| compound | symmetry | case | functional | remark | result | measured |
|---|---|---|---|---|---|---|
| hexagonal Cu3V | P63/mmc | - | MACE-MPA-0 (machine-learned potential) | not the ground state | arithmetic mean of the Voigt and Reuss shear moduli 48.27 GPa; E_Hill 129.0 GPa; stiffness matrix element C11 193.8 GPa; stiffness matrix element C12 121.0 GPa; stiffness matrix element C13 75.26 GPa; stiffness matrix element C33 249.4 GPa | - |
| hexagonal GaNb4C2Sb | P-6m2 | at 3 GPa | r2SCAN meta-GGA | - | density of states within about 0.2 eV of the Fermi energy 0.354 states/eV per atom | - |
| rhombohedral PtIrSr2 | R3m | on the lattice of Sr2IrNi | optB86b-vdW | - | density of states within about 0.2 eV of the Fermi energy 1.032 states/eV per atom; average electron speed at the Fermi level 3.232 10⁵ m/s | - |
| ZrCr2Pd9 | P4/mmm | - | PET-OMat-S (machine-learned potential) | without LO-TO splitting | highest phonon wavenumber at q = 0 (without LO–TO splitting) 205 cm^-1 | - |
| MnTe | P63/mmc | +2% biaxial strain in the (0001) plane | r2SCAN meta-GGA | - | maximum local spin moment 4.161 μ_B | unstrained MnTe (hexagonal NiAs type, P63/mmc): ordered moment 4.8 μB (for Mn, neutron diffraction) |
| orthorhombic PdTa4 | Fmmm | - | r2SCAN meta-GGA | - | a 3.416 angstrom; unit-cell parameter b 4.549 angstrom; lattice constant c 22.37 angstrom; mass density 15.86 g/cc; average distance from each atom to its closest neighbor 2.783 angstrom | - |
| tetragonal Sn4Co | P4/nbm | +1% biaxial strain in the (001) plane, other dimensions held | HSE06 hybrid DFT | - | avg. in-plane stress (+ = tension) 2.033 GPa | - |
| Ac2HfN2Se2 | I4/mmm | - | mBEEF | - | computed bandgap energy 1.5 eV | - |
| AuPTe | Cm | - | M06-SX | - | computed bandgap energy 0.0 eV | - |
| Mg2GdPt9 | R-3m | - | PET-OMat-S (machine-learned potential) | - | arithmetic mean of the Voigt and Reuss shear moduli 25.91 GPa; E_Hill 73.85 GPa; stiffness matrix element C11 252.7 GPa; stiffness matrix element C12 128.3 GPa; stiffness matrix element C13 107.2 GPa; stiffness matrix element C33 289.5 GPa | - |
| tetragonal Rh4Co | I4/m | - | SevenNet-0 (machine-learned potential) | - | cell volume per atom 14 Å³/atom | - |
| orthorhombic Ta3LuO9 | Pnma | - | HSE06 hybrid DFT | - | computed bandgap energy 4.3 eV | - |
| tetragonal MoLiNaO4 | I-4 | - | GW (G0W0 from HSE06) | - | computed smallest valence-to-conduction band gap at the same k-point 8.178 eV | - |
| trigonal Zn2PbCaO2S2 | P3m1 | - | rev-vdW-DF2 | - | θ_D^el 304.8 K | - |
| Pb2SnTiO6 | Fm-3m | +0.75% biaxial strain in the (001) plane | r2SCAN meta-GGA | - | conduction-band effective mass 0.30 m_0 | - |
| monoclinic TaMo2WO8 | P2/m | - | DFT-LDA | doubtful: it includes the strain energy of another functional's geometry | ΔE_f -2.5 eV per atom | - |